With r2SCAN, we obtain for YAu$_3$ [Pmmn] (axes a < c < b) a lattice constant a of 5.016 angstrom, a b-axis lattice constant of 6.198 angstrom and a lattice constant c of 5.103 angstrom.
Calculations on La$_3$HfBi$_5$ [P6$_3$/mcm] with r2SCAN (remark: without dispersion, so weakly bound layers or chains may lie too far apart) yield a lattice constant a of 9.855 angstrom and a lattice constant c of 6.576 angstrom. Measurements on La3HfBi5 (P63/mcm) find a = 9.751, c = 6.509 Å (293 K, diffraction).
With LDA, we obtain for Al-substituted rutile TiO$_2$ (8-f.u. supercell, 2 Al_Ti, 1 oxygen vacancy) (lowest arrangement found, (101) film strained 50% of the way to the lattice of SnO2, space group P1, the ideal rutile cell's axes) (remark: not checked against measurements) a lattice constant a of 4.589 angstrom, a b lattice parameter of 4.615 angstrom, a lattice constant c of 2.909 angstrom, a V$_f$.u. of 30.77 Å^3 and a maximum absolute deviation of the lattice angles α, β, γ from 90° of 2.1 degrees.
Calculations on B1-phase Al$_{0.75}$Sc$_{0.25}$N with Y occupying 2.08% of cation sites (stress-free, one quasi-random Al35Sc12YN48 cell) with r2SCAN (remark: not checked against measurements) yield an a of 4.199 angstrom.